Computed values

GGA-PBEsol gives tetragonal Ta8Ti [#139] an elastic stiffness constant C33 of 261.7 GPa, an elastic stiffness constant C44 of 68.72 GPa, a ν (Hill average) of 0.359, a polycrystalline longitudinal sound velocity of 4.181 km s⁻¹, an isotropic aggregate V_S of 1.960 km s⁻¹ and a Debye temperature from elastic wave velocities of 252.9 K.

GGA-PBEsol gives oxygen replacing chlorine in rock-salt KCl (12.5% O) a theoretical largest eigenvalue gap in the neighborhood of the Fermi level of 3.831 eV and a theoretical energy gap between occupied and unoccupied states of 0.000 eV. Experiment gives undoped KCl (Fm-3m) an optical gap of 7.8 eV (lowest absorption peak).

HSE06 gives tetragonal Na3SbS4 [#114] a unit-cell parameter a of 7.173 angstrom and a c-axis length of 7.357 angstrom. Experiment gives it a = 7.16, c = 7.291 Å (tetragonal, powder, structural analysis from earlier work).

HSE06 gives a (110) slab of cubic Bi2Ni [#205] (6.9 Å film) a theoretical band gap E_g of 0.00 eV.

r²SCAN gives germanium replacing silicon in hexagonal Co3Sc2Si [#194] (1 in 6) a density of electronic states g(E) within roughly 0.4 eV on either side of the Fermi level of 0.950 states/eV per atom.

r²SCAN predicts that cadmium replacing indium (site 1 of 2) in monoclinic In4BSb5 [#8] (1 in 12) has a unit-cell parameter a of 7.721 angstrom, a b-axis length of 22.35 angstrom, a c-axis length of 4.369 angstrom, an average bond length at the dopant site (4 nearest neighbors) of 2.798 angstrom and a change in cell volume per atom of -0.563 %.

HSE06 gives orthorhombic BaNCOI [#62] a unit-cell parameter a of 8.659 angstrom, a b-axis length of 4.659 angstrom and a c-axis length of 11.96 angstrom. When BaNCOI (Pnma) is measured, a = 8.545, b = 4.746, c = 11.601 Å (298 K, diffraction, on the paper's own axes).

MS-PBEl predicts that triclinic ZrHfMgSrSb4 [#2] (remark: doubtful) has a density of electronic states g(E) within roughly 0.4 eV on either side of the Fermi level of 0.294 states/eV per atom.

HSE06 gives a (010) slab of monoclinic HfTl2Se3 [#11] (4.0 Å film) an average nearest-neighbor distance of 2.693 angstrom, a film thickness measured between the outermost atomic centers of 3.026 angstrom and a separation of the closest pair of atoms of 2.478 angstrom.

mBEEF predicts that a (110) slab of tetrataenite (NiFe) (7.0 Å film) has a workfunction of 4.58 eV.

optB88-vdW gives tetragonal W5V3 [#123] a density of electronic states g(E) within roughly 0.4 eV on either side of the Fermi level of 0.593 states/eV per atom.

PET-OMat-S (machine-learned potential) gives neutral antisite copper on the ruthenium sublattice (site 1 of 3) in monoclinic Cu2Ru3TaTi4 [#8] (30-atom cell, from the pure elements) an E_f of 1.05 eV.

HSE06 gives Ru2Cu7PtAl4 [Amm2] (remark: doubtful: it includes the strain energy of another functional's geometry) an alloy formation enthalpy from the I4mm parent compounds RuCu4Al2 and RuPt4Al2 of -64.72 meV atom⁻¹.

HSEsol predicts that a (010) slab of orthorhombic ordered Mg0.2Zn0.8Se0.8Te0.2 [#44] (8.2 Å film) has an electron affinity χ of 3.50 eV.

r²SCAN predicts that rhodium replacing indium in rhombohedral ZnGaInO4 [#160] (1 in 4) has a unit-cell parameter a of 3.296 angstrom, a c-axis length of 25.70 angstrom, an average bond length at the dopant site (6 nearest neighbors) of 2.084 angstrom and a change in cell volume per atom of -1.791 %.

r2SCAN+SOC predicts that a (11-20) slab of rhombohedral Ag2CaLi2P2 [#166] (10.6 Å film) has a theoretical band gap E_g of 0.38 eV.

HISS gives a (10-10) slab of hexagonal Nb2YB6 [#191] (14.1 Å film) (remark: doubtful: it includes the strain energy of another functional's geometry) a γ_surf of 4.09 J/m2.

r²SCAN predicts that monoclinic Cr2ScRbO8 [#12] has a theoretical largest eigenvalue gap in the neighborhood of the Fermi level of 2.715 eV and a theoretical energy gap between occupied and unoccupied states of 2.715 eV.

r²SCAN gives a neutral Cu vacancy in InCuGa2O4 [C2/m] (32-atom cell) an average outward movement of the atoms coordinating the defect site of 0.177 angstrom and a largest displacement magnitude among host-lattice atoms of 0.454 angstrom.

rev-vdW-DF2 predicts that a (11-20) slab of rhombohedral GaZnRu2Sc4 [#166] (11.4 Å film) (remark: doubtful: it includes the strain energy of another functional's geometry) has a γ_surf of 1.62 J/m2.

r2SCAN+D3(BJ)+SOC predicts that a (0001) slab of hexagonal Fr3As [#194] (5.7 Å film) has an electron affinity χ of 1.72 eV.

GGA-PBEsol predicts that a neutral vacancy on the nickel sublattice in tetragonal Ni2ScP2 [#139] (25-atom cell) has a density of electronic states g(E) within roughly 0.4 eV on either side of the Fermi level of 0.356 states/eV per atom.

MACE-MPA-0 (machine-learned potential) gives orthorhombic Ga2Pd9NiMn2 [#65] (middle pair) a pair interaction energy E_int (negative values indicate attraction) of -0.067 eV.

r²SCAN gives a (100) slab of tetragonal Al2CuAgTe4 [#121] (6.1 Å film) a theoretical minimum direct band gap of 0.899 eV.

GGA-PBEsol predicts that CuAl2-type Ta2Ni [I4/mcm] has a bulk modulus B of 234 GPa.

SevenNet-l3i5 (machine-learned potential) predicts that monoclinic Al11Cu [#12] has a Hill shear modulus of 18.06 GPa, a Young's modulus (Voigt–Reuss–Hill average) of 50.11 GPa, a ν (Hill average) of 0.387, a polycrystalline longitudinal sound velocity of 5.620 km s⁻¹, an isotropic aggregate V_S of 2.409 km s⁻¹ and a Debye temperature from elastic wave velocities of 321.5 K.

r2SCAN+rVV10 gives arsenic replacing sulfur (site 4 of 4) in orthorhombic MoTaV2S8 [#25] (1 in 16) a density of electronic states g(E) within roughly 0.4 eV on either side of the Fermi level of 0.345 states/eV per atom, a spin polarization P close to the Fermi level of 10.62 %, a total spin magnetic moment of the cell of 2.92 μ_B and a maximum local spin moment of 1.112 μ_B.

TASK gives a neutral vacancy on the lead sublattice (site 1 of 4) in monoclinic SnPb4Se2Te3 [#8] (30-atom cell) a theoretical largest eigenvalue gap in the neighborhood of the Fermi level of 1.045 eV and a theoretical energy gap between occupied and unoccupied states of 0.253 eV.

GGA-PBEsol predicts that a (111)-oriented film of Tl3Sr (about 8 Å thick, with Ba for the outermost Sr) has a workfunction of 2.88 eV.

r2SCAN+rVV10 gives Si substituting for Al in WCrFeAl [F-43m] (1 in 8) a total spin magnetic moment of the cell of 7.053 μ_B.

HSE03 gives a sheet of 2H-VSe2 [P63/mmc] (3 layers) a magnetic moment of 0.33 μB/atom.

GGA-PBEsol predicts that phosphorus replacing sulfur (site 4 of 6) in monoclinic CdS [#8] (1 in 24) (remark: doubtful: the moment doesn't fit the electron count, so bands are partly filled on this k-mesh) has a total spin magnetic moment of the cell of 0.556 μ_B and a maximum local spin moment of 0.178 μ_B.